Computed values

iron monoboride (FeB) (Cmcm), under uniaxial strain of +1% in the [010] direction by GGA-PBEsol -> orbital moment m_orb of the most strongly magnetic element 0.028 μB, E_strain 0.871 meV/atom, uniaxial stress (tension positive) 3.414 GPa
W2Ti2S3Te5 (P3m1) by optB88-vdW -> ΔEf -0.63 eV atom⁻¹
ordered PdSe₀.₈₇₅S₀.₁₂₅ (P1), at a pressure of 1.5 GPa by r²SCAN -> longest Pd bond length in the first coordination shell 2.479 Å, volume change -1.365 %
Cu₄GeSb₃ (Pm3̄m) by MN12-SX -> calculated Eg 0.00 eV
cubic Sr₂WCdO₆ by r²SCAN -> ΔEf -2.57 eV atom⁻¹
H₆VO₃F₃ (R3m) by HSE -> calculated Eg 3.75 eV
langasite-type La₃Ga₅SnO₁₄, under biaxial strain of -1% in the (0001) plane by r²SCAN -> calculated direct gap Eg,dir 4.198 eV [observed: unstrained La3Ga5SnO14 (P321): band gap = 4.6 eV (UV-vis absorption edge)]
Cd₃AsCl₂Br (Pm) by B3LYP -> calculated Eg 1.85 eV
Ta2TiSiC4 (P3m1), P3m1 order with 10% unlike pairs by HSE (remark: doubtful: it includes the strain energy of another functional's geometry) -> ΔEf -0.09 eV atom⁻¹
ScFeGe (I4/mmm), spins alternating (001) planes by SOGGA11 (remark: doubtful: the cell isn't fully relaxed) -> average volume per atom 17.1 Å^3/atom
Nb₆ZnBi₂ (P6̄2m) by PET-MAD-S 1.6 (machine-learned potential) -> compression modulus 130 GPa
Ag₆BiSbO₈ (R3) by r²SCAN -> average volume per atom 14.6 Å^3/atom
ordered Hg₀.₄Zn₀.₆S₀.₂Te₀.₈ (R3m) by r²SCAN -> average volume per atom 29.3 Å^3/atom
BaNbSbO₆ (P312) by MS2 -> calculated Eg 2.95 eV
La5V2O12 (C2/m), no spin by r²SCAN -> average volume per atom 14.8 Å^3/atom
Zr4N4AtI3 (P-1) by rev-vdW-DF2 -> hole effective mass (harmonic mean over directions) 0.371 m_0, ΔE relative to the Fmm2 configuration 0.107 meV/atom
InGa₆P₇ (R3m) by GGA-PBEsol -> average volume per atom 20.8 Å^3/atom
D019 Fe₃Ge, ε = +2.4% along [0001], all other strain components zero by GGA-PBEsol -> net spin moment 1.58 μ_B/atom [observed: unstrained Fe3Ge (hexagonal, P63/mmc): saturation moment per atom = 1.5 μB]
HfFe₅B₂ (Immm) by PET-OMat-S (machine-learned potential) -> lowest zone-center optical phonon frequency (negative if imaginary) 100.4 1/cm
TaPt₃Se₈ (C2/m) by r²SCAN -> calculated Eg 0.00 eV
Cd₃Be₂STe₄ (Cm) by r²SCAN -> average volume per atom 27.6 Å^3/atom
MoNi₅Al₄ (P4/mmm), under biaxial strain of +0.5% in the (001) plane by r²SCAN -> average volume per atom 12.0 Å^3/atom
Zn₃SnSeTe₃ (R3m) by r²SCAN -> ΔEf -0.29 eV atom⁻¹
ordered Cs₀.₇₅Rb₀.₂₅O₂ (C2) by r²SCAN -> near-Fermi-level density of states (DOS, window half-width ≈ 0.4 eV) 1.345 states/eV per atom